First-principles data

PBE+D4 predicts that Bi4Se3Te3 [P2/m] (remark: doubtful: it includes the strain energy of another functional's geometry) has an E_f of -0.31 eV/atom.

revPBE gives TiAu3 [I4/mmm] (remark: doubtful: it includes the strain energy of another functional's geometry) an E_f of -0.29 eV/atom.

LDA gives a sheet of 3R-MoS2 [R3m] (1 layer) (remark: doubtful: it includes the strain energy of another functional's geometry) an E_f of -1.04 eV/atom.

In the lab, VO2 (P42/mnm) shows a formation enthalpy of -2.46 eV/atom (tetragonal). RPBE predicts that rutile VO2 (remark: doubtful: it includes the strain energy of another functional's geometry) has an E_f of -2.12 eV/atom.

GGA-PBEsol predicts that TaNbAsP [Imm2] has an E_f of -0.86 eV/atom.

When NaMgF3 (Pnma) is measured, the formation enthalpy is -1702 kJ/mol, or -3.527 eV/atom (powder, 298 K, precipitation calorimetry). GGA-PBE gives NaMgF3 [Pnma] (remark: doubtful: it includes the strain energy of another functional's geometry) an E_f of -3.33 eV/atom.

GGA-PBEsol gives a sheet of Sn4Mg3CdO8 an E_f of -1.54 eV/atom.

LDA gives Pb2SnTiO6 [I4/m] (remark: doubtful: it includes the strain energy of another functional's geometry) an E_f of -2.13 eV/atom.

LDA gives an isolated sheet of ordered Al0.25Ga0.75Te0.5Se0.25S0.25 (remark: doubtful: it includes the strain energy of another functional's geometry) an E_f of -0.44 eV/atom.

GGA-PBE gives PbSnSSe [R3m] (remark: doubtful: it includes the strain energy of another functional's geometry) an E_f of -0.48 eV/atom.

LDA gives an isolated sheet of SnBiSbTe4 [R3m] (1L) an E_f of -0.16 eV/atom.

PET-OMat-S (machine-learned potential) gives Mn3Ge [P6_3/mmc] an E_f of -0.10 eV/atom.

r²SCAN predicts that AgCuSn [I4/mmm] (remark: doubtful: it includes the strain energy of another functional's geometry) has an E_f of 0.10 eV/atom.

BLYP predicts that Pt3NiSi4 [P21/m] (remark: doubtful: it includes the strain energy of another functional's geometry) has an E_f of -0.40 eV/atom.

rSCAN gives Mg2Sc2AlGaO8 [Pm] (remark: doubtful: it includes the strain energy of another functional's geometry) an E_f of -3.23 eV/atom.

PET-OMat-S (machine-learned potential) predicts that HfZrTi2Si4Ge4 [P2] has an E_f of -0.46 eV/atom.